DFT results

Calculations on Y2MgO4 in Cmcm with r2SCAN yield a Γ-point frequency of the computational cell's topmost phonon branch of 589.8 cm-1. With PET-MAD-S 1.6+D3(BJ) (machine-learned potential), we obtain for ordered Sr0.5Ca0.5As in P-6m2 a Γ-point frequency of the computational cell's topmost phonon branch of 235.2 cm-1. With LDA, we obtain for ordered AlSb0.75As0.25 in Pm-3m a Γ-point frequency of the computational cell's topmost phonon branch of 238.9 cm-1. Calculations on AuRbCs2C4N4 in Cc with r2SCAN yield a Γ-point frequency of the computational cell's topmost phonon branch of 2139 cm-1 and a Cs3AuC4N4–Rb3AuC4N4 mixing energy (R3c endmembers as reference) of 1.313 meV per atom. With MACE-MPA-0 (machine-learned potential), we obtain for ordered Mg0.25Cd1.75C in P-43m a Γ-point frequency of the computational cell's topmost phonon branch of 297.3 cm-1. Calculations on Ga3Ir3Ti2HfMg3 in Imm2 with HSE06 yield a Γ-point frequency of the computational cell's topmost phonon branch of 375.0 cm-1 and a MgTiIrGa–MgHfIrGa mixing energy (F-43m endmembers as reference) of 1.406 meV per atom. Calculations on Rb2Ra2S2O in Cm with r2SCAN yield a Γ-point frequency of the computational cell's topmost phonon branch of 288.2 cm-1 and a Rb2Ra2O3–Rb2Ra2S3 mixing energy (C2/m endmembers as reference) of 28.25 meV per atom. Calculations on Ag3K3P2 in R-3m with r2SCAN yield a Γ-point frequency of the computational cell's topmost phonon branch of 314.3 cm-1. Calculations on ordered Mg0.5Zn0.5S0.75Se0.25 in Cmm2 with HSE06 yield a Γ-point frequency of the computational cell's topmost phonon branch of 343.2 cm-1. Calculations on La2Pb2SO3Cl2 in Pm with HSE06 yield a Γ-point frequency of the computational cell's topmost phonon branch of 460.2 cm-1. With r2SCAN, we obtain for Ba2SnPbO6 in R3 a Γ-point frequency of the computational cell's topmost phonon branch of 585.4 cm-1 and a BaSnO3–BaPbO3 mixing energy (R-3 endmembers as reference) of 1.612 meV per atom. With HSE06, we obtain for Sc4S3O4 in Amm2 a Γ-point frequency of the computational cell's topmost phonon branch of 609.8 cm-1. With r2SCAN, we obtain for zinc-blende indium bismuthide a Γ-point frequency of the computational cell's topmost phonon branch of 144.3 cm-1, a Poisson's ratio ν_H in the Hill approximation of 0.301, an aggregate compressional wave velocity V_P of 2.894 km s⁻¹, a v_t (polycrystal) of 1.543 km s⁻¹ and a Debye temperature from elastic constants of 151.9 K. In the lab, InBi (B10 tetragonal, P4/nmm) shows a Debye temperature of 140 K (calorimetric, low-temperature limit). With SevenNet-0 (machine-learned potential), we obtain for HgMnCl2 in C2/m (+0.8% (010) biaxial strain) (remark: doubtful: it relaxed to a cell whose proportions differ from the given one's by over 8%) a Γ-point frequency of the computational cell's topmost phonon branch of 235.2 cm-1, a strain-induced change in total energy of 0.236 meV per atom and a mean in-plane stress σ_∥ (positive = tensile) of 0.148 GPa. Calculations on manganese telluride in Cmc21 (uniaxial strain ε = +1.6% along [100]) with HSE06 yield a Γ-point frequency of the computational cell's topmost phonon branch of 188.2 cm-1, a maximum spin magnetic moment on a single atom of 4.621 μ_B, a strain-induced change in total energy of 0.924 meV per atom and a σ (uniaxial, tension positive) of 0.573 GPa. Experiment gives unstrained MnTe (P63/mmc) an ordered moment of 4.35 μB (single crystal, for Mn, single-crystal neutron diffraction at 90 K). With PET-OMAD-S (machine-learned potential), we obtain for CaMgBa2 in Imm2 a Γ-point frequency of the computational cell's topmost phonon branch of 134.7 cm-1.